B3BiNiO7 (Aem2, No. 39) | DFT-HSE06 | max abs(m) in Ni atomic spheres: 1.70 Bohr magnetons
Fe9Al15O32 (C2) | DFT-HSE06 | max abs(m) in Fe atomic spheres: 4.01 Bohr magnetons
Cs2Ni2RhS4 (Fmmm, No. 69) | DFT-HSE06 | max abs(m) in Rh atomic spheres: 0.67 Bohr magnetons
rhombohedral double perovskite CrO6OsSr2 | DFT-HSE06 | max abs(m) in Cr atomic spheres: 2.35 Bohr magnetons | max abs(m) in Os atomic spheres: 1.38 Bohr magnetons | max abs(m) in O atomic spheres: 0.10 Bohr magnetons [lab value: ordered moment 2.03 μB (for Cr, give or take 0.3, at 2 K, by neutron diffraction, on a powder), ordered moment 0.73 μB (for Os, give or take 0.3, at 2 K, by neutron diffraction, on a powder)]
lithium ytterbium sulfide (R-3m, No. 166) | DFT-HSE06 | max abs(m) in Yb atomic spheres: 0.97 Bohr magnetons
KCdBe2F8 (C2/m) | DFT-HSE06 | max abs(m) in F atomic spheres: 0.42 Bohr magnetons
Sr7LaFe8O24 (Pm-3m) | DFT-HSE06 | max abs(m) in Fe atomic spheres: 3.59 Bohr magnetons
Ba4O12Re2Ti (R-3m, No. 166) | DFT-HSE06 | max abs(m) in Re atomic spheres: 0.37 Bohr magnetons
AlFeLa2O6 (R-3, No. 148) | DFT-HSE06 | max abs(m) in Fe atomic spheres: 4.03 Bohr magnetons | max abs(m) in O atomic spheres: 0.10 Bohr magnetons
CrLiO14P4V (P1, No. 1) | DFT-HSE06 | max abs(m) in Cr atomic spheres: 2.45 Bohr magnetons | max abs(m) in V atomic spheres: 0.80 Bohr magnetons
Ba2Fe3O8 (P-1, No. 2) | DFT-HSE06 | max abs(m) in Fe atomic spheres: 3.30 Bohr magnetons | max abs(m) in O atomic spheres: 0.12 Bohr magnetons
Cl6PbTlU (P-31c, No. 163) | DFT-HSE06 | max abs(m) in U atomic spheres: 2.72 Bohr magnetons
AsMgMn2O4 (C2/c, No. 15) | DFT-HSE06 | max abs(m) in Mn atomic spheres: 4.18 Bohr magnetons
CrFeO3 (R-3, No. 148) | DFT-HSE06 | max abs(m) in Fe atomic spheres: 3.96 Bohr magnetons | max abs(m) in Cr atomic spheres: 2.39 Bohr magnetons | max abs(m) in O atomic spheres: 0.19 Bohr magnetons
Ag2CaF8Tl (P2/m, No. 10) | DFT-HSE06 | max abs(m) in Ag atomic spheres: 0.34 Bohr magnetons
Co2MgMn2O8 (Imm2, No. 44) | DFT-HSE06 | max abs(m) in Mn atomic spheres: 2.66 Bohr magnetons